First-principles data

According to PBEsol, LaC2 [C2/c] has a K0 of 90 GPa. In the lab, LaC2 (tetragonal CaC2-type, I4/mmm) shows a bulk modulus of 76.3 GPa (300 K, synchrotron powder XRD in diamond anvil cell).
According to PET-OMat-S (machine-learned potential), NbV4Rh [F-43m] has a K0 of 183 GPa.